DFT results

[CHGNet 0.3.0 (machine-learned potential)] orthorhombic HfWO4 (space group #65): mean atomic volume = 12.7 Å³/atom
[r²SCAN] monoclinic Zr2SnPtS8 (space group #12): mean atomic volume = 22.8 Å³/atom
[PBE] AlBN2 (space group Cm): mean atomic volume = 8.8 Å³/atom
[PET-OMat-S (machine-learned potential)] hexagonal CdZnS2 (space group #186): mean atomic volume = 23.1 Å³/atom
[r2SCAN+D4] rhombohedral Ag (space group #166): mean atomic volume = 17.1 Å³/atom; vs experiment: Ag (Fm-3m): volume = 17.05 Å³/atom (293 K, diffraction)
[CHGNet 0.3.0 (machine-learned potential)] orthorhombic Cd3SSe2 (space group #44): mean atomic volume = 28.7 Å³/atom
[PET-MAD-S 1.6 (machine-learned potential)] c-Si: mean atomic volume = 20.2 Å³/atom; vs experiment: volume = 20.02 Å³/atom (diffraction)
[PET-OMat-S (machine-learned potential)] cubic Co3RuSi8 (space group #221): mean atomic volume = 13.6 Å³/atom
[GFN1-xTB (tight binding)] triclinic Ga10AlSbP12 (space group #1): mean atomic volume = 22.7 Å³/atom
[PBEsol] bcc Mg: mean atomic volume = 22.5 Å³/atom; vs experiment: Mg (P63/mmc): volume = 23.24 Å³/atom (diffraction)
[LDA] monoclinic Sn2TeS2Se (space group #8): mean atomic volume = 24.7 Å³/atom
[Tersoff (force field)] orthorhombic tridymite (SiO2) (space group #20): mean atomic volume = 15.7 Å³/atom; vs experiment: volume = 15.08 Å³/atom (diffraction)